Ga2InPAs2 (#156) by PBE -> lattice parameter along the a axis 4.107 Å, lattice parameter c 10.12 Å, ρ 4.886 g/cm^3, average nearest-neighbor distance ⟨d_NN⟩ 2.473 Å, shortest P–X distance (X in the first shell) 2.392 Å, maximum distance from P to its first-shell neighbors 2.478 Å
Ru6MoNb (#187) by LDA -> density of states N(E) averaged over approximately E_F ± 0.2 eV 1.235 states/eV per atom
KSbN2O8 (R-3) by WC -> average electron effective mass 0.89 m0
GaP (#166), at 12 GPa by PBEsol -> hole conductivity effective mass (directional harmonic mean) 0.242 m0; vs expt.: GaP (F-43m) at ambient pressure: hole mass 0.5 m_e (mean value)
WSe2, sheet, +1% biaxial strain in its plane by HSE03 -> CBM depth below vacuum 3.76 eV
Al4SbAs3 (#215) by GFN1-xTB (tight binding) -> average volume per atom 22.6 Å³ per atom
Ga2AlInAsBi3 (Cm) by PBEsol -> shortest Al–X distance (X in the first shell) 2.567 Å, maximum distance from Al to its first-shell neighbors 2.836 Å
Sn2Ba3 (#96) by PBEsol -> calculated smallest valence-to-conduction band gap at the same k-point 0.571 eV
GaInNAs (#160), at 2 GPa by LDA -> density of states N(E) averaged over approximately E_F ± 0.2 eV 0.110 states/eV per atom
MoW2NbSe8 (#44) by PBE+D3(BJ) -> average volume per atom 20.0 Å³ per atom
Zn4Ni (#139) by PBEsol (remark: without LO-TO splitting) -> highest-frequency Γ mode without LO–TO splitting 249 cm⁻¹
AgAu2Co (#12), +0.8% uniaxial strain along [100] by EAM (force field) -> E_strained − E_unstrained 0.392 meV atom⁻¹, uniaxial stress (tension positive) 1.009 GPa
WSSe, sheet by revPBE -> calculated smallest valence-to-conduction band gap at the same k-point 1.647 eV
InAlN2 (R3m), on the lattice of GaAlN2 by PBE -> average nearest-neighbor distance ⟨d_NN⟩ 1.863 Å, mean bond length between the In site and its 4 nearest neighbours 2.030 Å
AlGaAsSb (#25) by PBEsol -> average volume per atom 25.8 Å³ per atom
GeSi9 (#119) by PBE -> B_0 86 GPa
Al2AsN (#8), -1% biaxial strain in the (010) plane by r²SCAN -> maximum distance from N to its first-shell neighbors 2.050 Å, out-of-plane strain ε_⊥ for the (010) orientation 0.669 %
Sn2Cu3Ag3 (#6), +1.6% biaxial strain in the (001) plane by r²SCAN -> average volume per atom 16.7 Å³ per atom
Janus SnSSe (#156) by HSE06 -> calculated smallest valence-to-conduction band gap at the same k-point 1.847 eV
Mn4SrO8 (#166) by PBE+U -> E_form -2.14 eV per atom
PbCu2GeSe4 (#82), -1.5% biaxial strain in the (001) plane by PBE -> out-of-plane strain ε_⊥ for the (001) orientation 2.038 %
Al2GaB3N6 (#156), at 2 GPa by rev-vdW-DF2 -> average volume per atom 8.2 Å³ per atom
Al2TeSe (P-6m2), +1.5% shear strain between [11-20] and [0001] by HSE06 -> calculated band-gap energy 1.44 eV
rock-salt CsCl by PET-MAD-S 1.6 (machine-learned potential) -> average volume per atom 42.7 Å³ per atom; vs expt.: volume 43.24 Å³/atom (diffraction)